Calculated properties

Within r2SCAN, Ca7Al5Si5H3 [P-6m2] is found to have a maximum magnetic moment on an individual atom of 0.07 μB, a μ0M of 0.02 T and an absolute spin polarisation at the Fermi level of 2 %. Li2FeIO6 [R-3] was studied in r2SCAN+U, where its calculated band gap Eg equals 2.42 eV. Within r2SCAN with the coupling to phonons, Sn2SbAs [R-3m] is found to have a γ (r2SCAN) of 4.75 mJ/(mol K²). Ba2Mg17 [R-3m] was studied in a learned potential, at 300 K with vibrations, on a structure that the potential relaxed and DFT didn't, where its volume at room temperature from a machine-learned potential including vibrational effects equals 26.93 Å3/atom. BiSbS3 [P21/m] was studied in r2SCAN, where its volume per atom equals 26.9 Å3/atom. Mg2Ge [P63/mmc] was studied in PBEsol, where its ΔHf equals -0.15 eV per atom. Experimentally, Mg2Ge (Fm-3m) has a formation enthalpy of -103 kJ/mol (least negative of the published measurements). Li2SnF6 [P-31m] was studied in r2SCAN+rVV10, where its minimum optical vibrational frequency equals 177 cm⁻¹, its wavenumber of the lowest infrared-active vibration equals 187 cm⁻¹ and its width of the negative-permittivity region between 30 and 330 cm⁻¹ equals 18 cm⁻¹. Within r2SCAN+rVV10, KAs4O6I [P6/mmm] is found to have a volume per atom of 18.1 Å3/atom. As measured, it has a volume of 18.45 Å³/atom (diffraction). Pt2GaAl2 [P-3m1] (wavelength: 633, thickness: 10) was studied in PBE, where its lowest principal plasma energy equals 3.88 eV, its reflectance (633 nm) equals 54 %, its plasmonic quality factor −ε1/ε2 at 633 nm equals 0.00, its CIELAB L* equals 78, its CIE a* equals -1 and its b* equals 6. L12 TaRh3 [Pm-3m] was studied in r2SCAN, where its volume per atom equals 14.4 Å3/atom. Measurements on it find a volume of 14.38 Å³/atom (diffraction). Within r2SCAN+rVV10, Ti2Sn [P63/mmc] is found to have a ΔHf of -0.40 eV per atom. KZn2F5 [Cmmm] was studied in r2SCAN, where its theoretical density equals 4.29 g/cm^3, its energy above the convex hull of competing phases equals 35 meV/atom and its cohesive energy (E_coh) equals 3.73 eV per atom.